First-principles data

BaAgSeF (space group P4/nmm) was studied in PBEsol, where its bulk elastic modulus equals 56 GPa.

Sr<sub>2</sub>Pd<sub>2</sub>Mn<sub>2</sub>SiGe<sub>3</sub> (space group C2) was studied in PET-OMat-S (machine-learned potential), where its bulk elastic modulus equals 87 GPa.

Within SevenNet-l3i5+D3(BJ) (machine-learned potential), Zn<sub>2</sub>SnS<sub>4</sub> (space group I-4) is found to have a bulk elastic modulus of 45 GPa.

Cs<sub>2</sub>Rb<sub>2</sub>K<sub>3</sub>NaS<sub>4</sub> (space group Fmm2) was studied in MACE-MPA-0+D3(BJ) (machine-learned potential), where its bulk elastic modulus equals 19 GPa.

TaV<sub>2</sub>W<sub>3</sub> (space group Amm2) was studied in PBEsol, where its bulk elastic modulus equals 256 GPa.

Within PBEsol, Mg<sub>3</sub>ZnGe<sub>2</sub>O<sub>8</sub> (space group P-3m1) is found to have a bulk elastic modulus of 120 GPa.

Ni<sub>2</sub>CuAg<sub>5</sub> (space group P2/m) was studied in EAM (force field), where its bulk elastic modulus equals 118 GPa.

Rb<sub>2</sub>BaThS<sub>4</sub> (space group P2/m) was studied in PBEsol, where its bulk elastic modulus equals 36 GPa.

Within r2SCAN, Lu<sub>2</sub>InSn<sub>3</sub>O<sub>6</sub> (space group C2/m) is found to have a bulk elastic modulus of 117 GPa.

Within HSE06, Ta2CO (space group P3m1) is found to have a bulk elastic modulus of 225 GPa.

Within PET-OMat-S (machine-learned potential), In<sub>2</sub>BiS (space group R-3m) is found to have a bulk elastic modulus of 44 GPa.

In experiments on CdSnO3 (phase not stated), the bulk modulus is 185 GPa. Within r2SCAN, ilmenite cadmium metastannate (space group R-3) is found to have a bulk elastic modulus of 152 GPa.

BiGaSeO6 (space group P312) was studied in PBEsol, where its bulk elastic modulus equals 152 GPa.

Within MACE-MPA-0 (machine-learned potential), BaIrRh (space group Imma) is found to have a bulk elastic modulus of 112 GPa.

Within SevenNet-l3i5+D3(BJ) (machine-learned potential), BaSn<sub>2</sub>N<sub>2</sub> (space group R-3m) is found to have a bulk elastic modulus of 67 GPa.

Cr2Ir5Au (space group I4/mmm) was studied in MACE-MPA-0 (machine-learned potential), where its bulk elastic modulus equals 282 GPa.

Within PBEsol, TiCu<sub>2</sub> (space group P6/mmm) is found to have a bulk elastic modulus of 154 GPa.

eta-Ti3N2 (space group R-3m) was studied in HSE06, where its bulk elastic modulus equals 236 GPa.

Within PBEsol, Li4Ge4AsP3 (space group R3m) is found to have a bulk elastic modulus of 38 GPa.

Within PET-OMAD-S (machine-learned potential), Ag<sub>2</sub>CdSiS<sub>2</sub>Te<sub>2</sub> (space group Fmm2) is found to have a bulk elastic modulus of 52 GPa.

HfTiWPd (space group P4mm) was studied in SevenNet-0 (machine-learned potential), where its bulk elastic modulus equals 167 GPa.

In the lab, AgInTe2 (I-42d) shows a bulk modulus of 34.01 GPa (powder). Within PBEsol, silver indium telluride (space group P-4m2) is found to have a bulk elastic modulus of 45 GPa.

Within PET-OMat-S (machine-learned potential), LuHf<sub>2</sub>Ir<sub>3</sub>Co<sub>3</sub>In<sub>3</sub> (space group Imm2) (remark: not the ground state) is found to have a bulk elastic modulus of 156 GPa.

Within PET-OMat-S (machine-learned potential), Hf<sub>3</sub>ZrCN<sub>3</sub> (space group P3m1) is found to have a bulk elastic modulus of 233 GPa.